Crystal  Functional  Volume per atom [A^3/atom]  experiment
baddeleyite-type TiO₂  SevenNet-0 (machine-learned potential)  9.9  volume = 8.68 Å³/atom (diffraction)